[DFT (PBEsol)] intermetallic Li3Au (Fm-3m) (remark: doubtful): lattice parameter a = 6.210 Å, mean distance to the closest neighbouring atom = 2.689 Å; vs expt.: a = 6.302 Å (diffraction)
[PBE+D3(BJ)] VWS2Se2 (P-6m2), under an applied pressure of 2 GPa: lattice parameter a = 3.186 Å, c lattice constant = 12.03 Å, crystallographic density Dx = 7.173 g/cm^3, mean distance to the closest neighbouring atom = 2.431 Å, mean distance d_avg of the 6 nearest atoms from the V site = 2.451 Å
[DFT (PBEsol)] InGa2AlO6 (R3): lattice parameter a = 5.078 Å, c lattice constant = 13.64 Å, crystallographic density Dx = 6.169 g/cm^3, mean distance to the closest neighbouring atom = 1.936 Å, smallest first-neighbour distance of oxygen = 1.915 Å, d_max from O to its first coordination shell = 2.263 Å
[DFT (PBEsol)] intermetallic AgInCuSn (Pm), under an applied pressure of 3 GPa: lattice parameter a = 5.424 Å, cell length b = 4.205 Å, c lattice constant = 6.601 Å, crystallographic density Dx = 8.937 g/cm^3, mean distance to the closest neighbouring atom = 2.683 Å, smallest first-neighbour distance of silver = 2.657 Å
[DFT-LDA] ordered Ba0.5Ca0.5Hf0.5Ti0.5O3 (I-4), -4.5% biaxial strain parallel to (001): lattice parameter a = 5.303 Å, c lattice constant = 8.321 Å, crystallographic density Dx = 7.094 g/cm^3, mean distance to the closest neighbouring atom = 2.052 Å, smallest first-neighbour distance of titanium = 1.884 Å, d_max from Ti to its first coordination shell = 2.056 Å
[r2SCAN meta-GGA] TiPtSe2Te2, sheet, +2% uniaxial strain along a shortest lattice vector: lattice parameter a = 3.820 Å, cell length b = 6.245 Å, mean distance to the closest neighbouring atom = 2.581 Å, distance between the outermost atomic planes = 3.416 Å, smallest first-neighbour distance of titanium = 2.515 Å, d_max from Ti to its first coordination shell = 3.337 Å
[DFT (PBEsol)] Sc2AlN3 (P-3m1): lattice parameter a = 3.078 Å, c lattice constant = 7.485 Å, crystallographic density Dx = 4.296 g/cm^3, mean distance to the closest neighbouring atom = 2.155 Å, smallest first-neighbour distance of aluminum = 2.103 Å, d_max from Al to its first coordination shell = 2.103 Å
[DFT (PBEsol)] intermetallic Y2In (P6_3/mmc): lattice parameter a = 5.318 Å, c lattice constant = 6.638 Å, crystallographic density Dx = 5.977 g/cm^3, mean distance to the closest neighbouring atom = 3.153 Å; vs expt.: a = 5.37, c = 6.79 Å (diffraction)
[r2SCAN meta-GGA] PtCo3Ge2Si2 (Pm), +2% strain applied along the [001] axis: lattice parameter a = 5.272 Å, cell length b = 3.243 Å, c lattice constant = 6.145 Å, crystallographic density Dx = 9.060 g/cm^3, mean distance to the closest neighbouring atom = 2.327 Å, smallest first-neighbour distance of cobalt = 2.241 Å
[r2SCAN meta-GGA] TaNb4CN4 (Amm2), under an applied pressure of 12 GPa: lattice parameter a = 2.844 Å, cell length b = 2.934 Å, c lattice constant = 25.39 Å, crystallographic density Dx = 9.726 g/cm^3, mean distance to the closest neighbouring atom = 2.201 Å, smallest first-neighbour distance of nitrogen = 2.175 Å
[DFT (PBEsol)] body-centered cubic Ag: lattice parameter a = 3.223 Å, crystallographic density Dx = 10.70 g/cm^3, mean distance to the closest neighbouring atom = 2.791 Å, shortest Ag nearest-neighbor distance = 2.791 Å; vs expt.: Ag (phase not stated): density = 10.5 g/cm³ (293 K, cubic)
[DFT (PBE)] ruthenium nickel germanide (RuNiGe2) (P2_1): lattice parameter a = 4.756 Å, cell length b = 4.832 Å, c lattice constant = 4.812 Å, crystallographic density Dx = 9.162 g/cm^3, mean distance to the closest neighbouring atom = 2.448 Å, β angle of the conventional unit cell = 90.13 °
[r2SCAN meta-GGA] barium tantalum oxide (Ba2Ta2O7) (Imma), +0.75% biaxial strain parallel to (010): lattice parameter a = 7.710 Å, cell length b = 10.63 Å, c lattice constant = 8.042 Å, crystallographic density Dx = 7.542 g/cm^3, mean distance to the closest neighbouring atom = 2.088 Å, smallest first-neighbour distance of tantalum = 1.941 Å
[DFT (PBEsol)] zirconium vanadium ruthenium silicide (Zr2VRu3Si3) (Amm2), +2% biaxial strain parallel to (001): lattice parameter a = 3.707 Å, cell length b = 11.33 Å, c lattice constant = 6.518 Å, crystallographic density Dx = 7.532 g/cm^3, mean distance to the closest neighbouring atom = 2.520 Å, smallest first-neighbour distance of vanadium = 2.605 Å
[DFT (PBEsol)] orthorhombic CaCl2 (Pnnm), -1% biaxial strain parallel to (100): lattice parameter a = 6.338 Å, cell length b = 6.338 Å, c lattice constant = 4.084 Å, crystallographic density Dx = 2.247 g/cm^3, mean distance to the closest neighbouring atom = 2.707 Å, smallest first-neighbour distance of chlorine = 2.707 Å; vs expt.: CaCl2 (Pnnm): a = 6.261, b = 6.429, c = 4.167 Å (298 K, X-ray powder diffraction, on the paper's own axes); unstrained CaCl2 (hydrophilite, Pnnm): density = 2.22 g/cm³ (synthetic)
[DFT (PBE)] ordered ZnS0.5Se0.25Te0.25 (P1): lattice parameter a = 4.037 Å, cell length b = 6.979 Å, c lattice constant = 6.983 Å, crystallographic density Dx = 4.769 g/cm^3, mean distance to the closest neighbouring atom = 2.415 Å
[DFT (PBE)] In2NAs (R3m): lattice parameter a = 3.925 Å, c lattice constant = 20.02 Å, crystallographic density Dx = 5.941 g/cm^3, mean distance to the closest neighbouring atom = 2.321 Å, smallest first-neighbour distance of nitrogen = 2.184 Å, d_max from N to its first coordination shell = 2.337 Å
[DFT (PBE)] ordered Hf0.25Zr0.75O2 (P1), -1.5% strain applied along the [001] axis: lattice parameter a = 5.180 Å, cell length b = 5.261 Å, c lattice constant = 5.285 Å, crystallographic density Dx = 6.781 g/cm^3, mean distance to the closest neighbouring atom = 2.097 Å, smallest first-neighbour distance of hafnium = 2.056 Å
[DFT (PBEsol)] yttrium aluminum oxide (YAlO3) (Imma): lattice parameter a = 5.193 Å, cell length b = 7.409 Å, c lattice constant = 5.238 Å, crystallographic density Dx = 5.402 g/cm^3, mean distance to the closest neighbouring atom = 1.955 Å, smallest first-neighbour distance of yttrium = 2.218 Å; vs expt.: YAlO3 (Pnma): density = 5.37 g/cm³ (298 K, Ce-activated)
[DFT (PBEsol)] ordered Sn0.5Si1.5GeC (Cm), -1% strain applied along the [001] axis: lattice parameter a = 11.93 Å, cell length b = 3.592 Å, c lattice constant = 6.250 Å, crystallographic density Dx = 4.675 g/cm^3, mean distance to the closest neighbouring atom = 2.066 Å, smallest first-neighbour distance of carbon = 1.868 Å
[DFT (PBEsol)] intermetallic Ni3Sn4 (C2/m): lattice parameter a = 12.10 Å, cell length b = 4.033 Å, c lattice constant = 5.180 Å, crystallographic density Dx = 8.868 g/cm^3, mean distance to the closest neighbouring atom = 2.568 Å, β angle of the conventional unit cell = 105.2 °; vs expt.: a = 12.214, b = 4.06, c = 5.219 Å (diffraction, on the paper's own axes), density = 8.64 g/cm³
[DFT (PBE)] HfZr2SiO8 (Cmm2): lattice parameter a = 6.657 Å, cell length b = 6.684 Å, c lattice constant = 6.269 Å, crystallographic density Dx = 6.155 g/cm^3, mean distance to the closest neighbouring atom = 1.939 Å
[DFT (PBEsol)] CuPt-type GaAs0.5Sb0.5: lattice parameter a = 4.166 Å, c lattice constant = 20.43 Å, crystallographic density Dx = 5.452 g/cm^3, mean distance to the closest neighbouring atom = 2.503 Å
[DFT (PBEsol)] ordered Hf0.5Zr0.5N (P3m1), under an applied pressure of 3 GPa: lattice parameter a = 3.130 Å, c lattice constant = 21.58 Å, crystallographic density Dx = 10.80 g/cm^3, mean distance to the closest neighbouring atom = 2.248 Å, smallest first-neighbour distance of hafnium = 2.236 Å, d_max from Hf to its first coordination shell = 2.253 Å